K4Al2Nb11O20F (I4/mmm): theory against experiment

Volume. Calculations give 12.91 Å³/atom with DFT-r2SCAN. Experiment gives 12.83 Å³/atom (diffraction).